DFT results

Task: estimate the rev-vdW-DF2 result for tetragonal Cu2GaBTe4 [I-4, #82].
Answer: cell volume per atom 25.4 Å^3/atom

Task: estimate the hybrid DFT (HSE06) result for A15 Mo3Pt.
Answer: enthalpy of formation -0.07 eV atom⁻¹

Q: What does PET-OMat-S (machine-learned potential) give for trigonal V2Os [P-3m1, #164]?
A: The bulk modulus is 255 GPa.

Task: estimate the PET-OMat-S (machine-learned potential) result for orthorhombic Mn2InB2 [Cmmm, #65] (remark: without LO-TO splitting).
Answer: ω_max(Γ) 883 1/cm

Task: estimate the hybrid DFT (HSE06) result for Zr3TiN4O2 [Amm2] (remark: doubtful: it includes the strain energy of another functional's geometry).
Answer: mixing energy relative to Zr2N2O and Ti2N2O in the I4/mmm structure 24.72 meV atom⁻¹

Task: estimate the DFT (PBEsol) result for tetragonal BaLaCuSe4 [I4mm, #107].
Answer: lowest zone-centre optic mode frequency (negative when imaginary) 57.77 1/cm

Q: What does HSE12s give for rhombohedral MgRh5 [R32, #155]?
A: The DOS near EF (about ±0.2 eV) is 0.932 states/eV per atom, the G_Hill is 81.25 GPa, the Hill-averaged Young's modulus is 218.1 GPa, the stiffness matrix element C11 is 371.3 GPa, the stiffness matrix element C12 is 162.3 GPa and the stiffness matrix element C13 is 151.3 GPa.

Q: What does HISS+SOC give for trigonal La3GeTe2 [P-3m1, #164]?
A: The DOS near EF (about ±0.2 eV) is 0.322 states/eV per atom.

Q: What does DFT (PBEsol) give for monoclinic NaSnH [P21/m, #11] (remark: without LO-TO splitting)?
A: The ω_max(Γ) is 1377 1/cm.

Task: estimate the MACE-MPA-0 (machine-learned potential) result for tetragonal Au2CuSi [P4/mmm, #123].
Answer: cell volume per atom 15.9 Å^3/atom

Task: estimate the PET-MAD-S 1.6 (machine-learned potential) result for MoP [Cmcm] (remark: without LO-TO splitting).
Answer: ω_max(Γ) 452 1/cm
When MoP (P-6m2) is measured, the highest zone-centre phonon is 409 cm⁻¹ (single crystal, Raman at room temperature).

Q: What does DFT (LDA) give for orthorhombic gallium(II) oxide [Immm, #71]?
A: The cell volume per atom is 13.2 Å^3/atom.